According to PBE, gamma-MoC (P-6m2, no. 187) has a D(E) averaged from about 0.2 eV below to about 0.2 eV above E<sub>F</sub> of 0.214 states/eV per atom, a Fermi velocity averaged over the Fermi surface of 5.550 10⁵ m/s, a polarization-averaged intraband plasma energy of 4.171 eV, a basal-plane Drude plasma energy ħω_p of 4.325 eV, a Drude ħω_p (c-axis component) of 3.846 eV and a direction-averaged ρλ of 16.55 10⁻¹⁶ Ω m².
According to AM05, epsilon-Ti<sub>2</sub>N (+3.6% (001) biaxial strain) has a D(E) averaged from about 0.2 eV below to about 0.2 eV above E<sub>F</sub> of 0.498 states/eV per atom.
At the PBEsol level, NaTl-type LiGa (remark: doubtful) shows a D(E) averaged from about 0.2 eV below to about 0.2 eV above E<sub>F</sub> of 0.128 states/eV per atom and a polarization-averaged intraband plasma energy of 2.909 eV.
At the r2SCAN level, tetragonal LiAlGe (P4/nmm, no. 129) (remark: doubtful) shows a D(E) averaged from about 0.2 eV below to about 0.2 eV above E<sub>F</sub> of 0.080 states/eV per atom.
At the r2SCAN level, Ti2NbAl5 (P4/mmm) shows a D(E) averaged from about 0.2 eV below to about 0.2 eV above E<sub>F</sub> of 0.442 states/eV per atom, a Voigt–Reuss–Hill shear modulus of 85.88 GPa, an E<sub>Hill</sub> of 209.5 GPa, a second-order elastic constant C<sub>11</sub> of 199.5 GPa, a second-order elastic constant C<sub>12</sub> of 110.8 GPa and a second-order elastic constant C<sub>13</sub> of 68.16 GPa.
According to r2SCAN, rhombohedral Ca<sub>2</sub>N (R-3m, no. 166) (+1.5% (0001) biaxial strain) has a D(E) averaged from about 0.2 eV below to about 0.2 eV above E<sub>F</sub> of 0.273 states/eV per atom, a Fermi velocity averaged over the Fermi surface of 5.113 10⁵ m/s, a polarization-averaged intraband plasma energy of 2.777 eV, a basal-plane Drude plasma energy ħω_p of 3.343 eV, a Drude ħω_p (c-axis component) of 0.883 eV and a direction-averaged ρλ of 32.82 10⁻¹⁶ Ω m². In the lab, unstrained Ca2N (R-3m) shows a plasma energy of 2.78 eV (Drude-Lorentz fit to reflectivity).
According to PBE, cubic Zr<sub>3</sub>Al (Pm-3m, no. 221) (under an applied pressure of 6 GPa) has a D(E) averaged from about 0.2 eV below to about 0.2 eV above E<sub>F</sub> of 0.703 states/eV per atom and a Fermi velocity averaged over the Fermi surface of 3.490 10⁵ m/s.
At the r2SCAN level, Na2In (I4/mcm) (remark: doubtful) shows a D(E) averaged from about 0.2 eV below to about 0.2 eV above E<sub>F</sub> of 0.377 states/eV per atom.
According to r2SCAN, hexagonal NbMoHfC (P-6m2, no. 187) has a D(E) averaged from about 0.2 eV below to about 0.2 eV above E<sub>F</sub> of 0.739 states/eV per atom.
At the PBE level, hexagonal HfB<sub>2</sub> shows a D(E) averaged from about 0.2 eV below to about 0.2 eV above E<sub>F</sub> of 0.102 states/eV per atom.
According to PW91, hcp Pb (P6<sub>3</sub>/mmc, no. 194) has a D(E) averaged from about 0.2 eV below to about 0.2 eV above E<sub>F</sub> of 0.568 states/eV per atom and a Fermi velocity averaged over the Fermi surface of 10.09 10⁵ m/s.
At the rev-vdW-DF2 level, L12 TiPd3 (Pm-3m) shows a D(E) averaged from about 0.2 eV below to about 0.2 eV above E<sub>F</sub> of 0.591 states/eV per atom and a Fermi velocity averaged over the Fermi surface of 2.071 10⁵ m/s.
At the PBEsol level, RhCuAl2 (P4/mmm) shows a D(E) averaged from about 0.2 eV below to about 0.2 eV above E<sub>F</sub> of 0.291 states/eV per atom, a Fermi velocity averaged over the Fermi surface of 7.411 10⁵ m/s, a Voigt–Reuss–Hill shear modulus of 73.17 GPa, an E<sub>Hill</sub> of 191.5 GPa, a second-order elastic constant C<sub>11</sub> of 230.3 GPa and a second-order elastic constant C<sub>12</sub> of 132.0 GPa.
According to r2SCAN, gray tin (Sn) (remark: doubtful) has a D(E) averaged from about 0.2 eV below to about 0.2 eV above E<sub>F</sub> of 0.030 states/eV per atom.
According to r2SCAN, hexagonal TaB<sub>2</sub> (-3% (11-20) biaxial strain) has a D(E) averaged from about 0.2 eV below to about 0.2 eV above E<sub>F</sub> of 0.292 states/eV per atom, a Fermi velocity averaged over the Fermi surface of 9.501 10⁵ m/s, a polarization-averaged intraband plasma energy of 9.452 eV, a direction-averaged ρλ of 5.804 10⁻¹⁶ Ω m², a strain energy of 36.10 meV/atom and a direction-averaged in-plane stress σ<sub>ip</sub> (positive for tension) of -22.23 GPa.
According to r2SCAN, cubic HfNi<sub>2</sub>Ga (Fm-3m, no. 225) has a D(E) averaged from about 0.2 eV below to about 0.2 eV above E<sub>F</sub> of 0.667 states/eV per atom and a Fermi velocity averaged over the Fermi surface of 3.729 10⁵ m/s.
At the r2SCAN level, cubic YC<sub>6</sub> (Pm-3m, no. 221) (fixed YB<sub>6</sub> cell) shows a D(E) averaged from about 0.2 eV below to about 0.2 eV above E<sub>F</sub> of 0.290 states/eV per atom.
According to PBEsol, LaB6 (Pm-3m) (+3% uniaxial strain along [001]) has a D(E) averaged from about 0.2 eV below to about 0.2 eV above E<sub>F</sub> of 0.136 states/eV per atom, a strain energy of 12.89 meV/atom and a uniaxial normal stress (compression negative) of 13.41 GPa.
At the PBE level, ScN (Fm-3m) (on the lattice of TiN) shows a D(E) averaged from about 0.2 eV below to about 0.2 eV above E<sub>F</sub> of 0.040 states/eV per atom.
At the PBEsol level, tetragonal CuZnO<sub>2</sub> (I-42d, no. 122) shows a D(E) averaged from about 0.2 eV below to about 0.2 eV above E<sub>F</sub> of 0.690 states/eV per atom, a spin polarisation of the electronic states near the Fermi level of -37.84 % and a maximum site-projected spin moment of 0.486 Bohr magnetons.
According to WC, tetragonal Sc<sub>2</sub>BC<sub>2</sub> (I4/mmm, no. 139) has a D(E) averaged from about 0.2 eV below to about 0.2 eV above E<sub>F</sub> of 0.368 states/eV per atom.
At the r2SCAN level, tetragonal TiTaNbC<sub>3</sub> (I4mm, no. 107) shows a D(E) averaged from about 0.2 eV below to about 0.2 eV above E<sub>F</sub> of 0.315 states/eV per atom.
At the PBE level, MoSiC2 (P63mc) (on the lattice of ZrSiC2) (remark: doubtful) shows a D(E) averaged from about 0.2 eV below to about 0.2 eV above E<sub>F</sub> of 0.439 states/eV per atom.
At the r2SCAN level, bcc Rb (under an applied pressure of 8 GPa) shows a D(E) averaged from about 0.2 eV below to about 0.2 eV above E<sub>F</sub> of 0.978 states/eV per atom and a Fermi velocity averaged over the Fermi surface of 5.282 10⁵ m/s.
At the LDA (VWN) level, WC-type NbN shows a D(E) averaged from about 0.2 eV below to about 0.2 eV above E<sub>F</sub> of 0.123 states/eV per atom.
According to PBEsol, tetragonal CaNi<sub>2</sub>Ge<sub>2</sub> (I4/mmm, no. 139) has a D(E) averaged from about 0.2 eV below to about 0.2 eV above E<sub>F</sub> of 0.618 states/eV per atom, a Voigt–Reuss–Hill shear modulus of 42.70 GPa, an E<sub>Hill</sub> of 112.0 GPa, a second-order elastic constant C<sub>11</sub> of 169.4 GPa, a second-order elastic constant C<sub>12</sub> of 42.05 GPa and a second-order elastic constant C<sub>13</sub> of 78.85 GPa.
At the PBE level, WMoGe2Si2 (P4/mmm) shows a D(E) averaged from about 0.2 eV below to about 0.2 eV above E<sub>F</sub> of 0.161 states/eV per atom.
According to PBEsol, L12 ScAl<sub>3</sub> (-1.5% (110) biaxial strain) has a D(E) averaged from about 0.2 eV below to about 0.2 eV above E<sub>F</sub> of 0.320 states/eV per atom, a Fermi velocity averaged over the Fermi surface of 7.234 10⁵ m/s, a polarization-averaged intraband plasma energy of 5.801 eV, a direction-averaged ρλ of 12.88 10⁻¹⁶ Ω m², a strain energy of 4.878 meV/atom and a direction-averaged in-plane stress σ<sub>ip</sub> (positive for tension) of -3.322 GPa.
At the PBEsol level, trigonal TaWMoP<sub>3</sub> (P3m1, no. 156) shows a D(E) averaged from about 0.2 eV below to about 0.2 eV above E<sub>F</sub> of 0.447 states/eV per atom, a Voigt–Reuss–Hill shear modulus of 138.6 GPa, an E<sub>Hill</sub> of 347.7 GPa, a second-order elastic constant C<sub>11</sub> of 343.3 GPa, a second-order elastic constant C<sub>12</sub> of 137.7 GPa and a second-order elastic constant C<sub>13</sub> of 179.7 GPa.
At the PBE level, cubic W (Im-3m, no. 229) shows a D(E) averaged from about 0.2 eV below to about 0.2 eV above E<sub>F</sub> of 0.458 states/eV per atom, a Fermi velocity averaged over the Fermi surface of 8.016 10⁵ m/s, a Voigt–Reuss–Hill shear modulus of 149.2 GPa, an E<sub>Hill</sub> of 384.9 GPa, a second-order elastic constant C<sub>11</sub> of 515.6 GPa and a second-order elastic constant C<sub>12</sub> of 200.2 GPa. Experimentally, it has a shear modulus of 150 GPa (approximate), a Young's modulus of 410 GPa (wire), a C11 of 533 GPa (bcc) and a C12 of 198 GPa (bcc).
At the r2SCAN level, Sc2Si (P63/mmc) shows a D(E) averaged from about 0.2 eV below to about 0.2 eV above E<sub>F</sub> of 1.194 states/eV per atom.
According to SCAN, tetragonal WVC<sub>2</sub> (P-4m2, no. 115) has a D(E) averaged from about 0.2 eV below to about 0.2 eV above E<sub>F</sub> of 0.581 states/eV per atom and a Fermi velocity averaged over the Fermi surface of 3.873 10⁵ m/s.